First-principles data

crystal & symmetry & measured & functional & average volume per atom [Å³/atom] \\
\hline
ZrRuH3 & Pm-3m & - & r2SCAN+rVV10 & 9 \\
tetragonal Au$_5$CuSi & P4/mmm & - & r2SCAN & 17 \\
hexagonal GaRhTa & P6$_3$/mmc & - & r2SCAN & 15 \\
tetragonal FeTi$_4$Sb$_2$ & I4/mcm & - & r2SCAN & 19 \\
cubic Nb$_2$C & Fd$\bar{3}$m & - & r2SCAN & 14 \\
tetragonal Cu$_2$Sr$_5$N$_4$ & P4/ncc & - & r2SCAN & 21 \\
orthorhombic KMg$_4$P$_3$O$_{12}$ & Pnnm & - & r2SCAN & 12 \\
hexagonal MoZnN$_2$ & P6$_3$mc & - & r2SCAN & 10 \\
hexagonal InS & P6$_3$/mmc & InS (Pnnm): volume 23.29 Å³/atom (diffraction) & r2SCAN+rVV10 & 26 \\
DyRhIn & P-62m & volume 20.84 Å³/atom (diffraction) & r2SCAN+rVV10 & 21 \\
rhombohedral Pt$_2$Te$_3$ & R$\bar{3}$m & volume 23.54 Å³/atom (diffraction) & r2SCAN+D4 & 24 \\
orthorhombic Al$_5$Si & Cmmm & - & r2SCAN & 16 \\